## beta-CuCNS in R3m, Al dopant on a Cu site (AlCu), site fraction 1/8
DD-r²SCANH results
calculated maximum bandgap in the neighbourhood of the Fermi energy: 1.909 eV
calculated E_gap (HOMO-LUMO): 1.909 eV
experiment: undoped CuCNS (beta, hexagonal (rhombohedral), R3m): band gap 3.6 eV (powder, UV-visible absorption)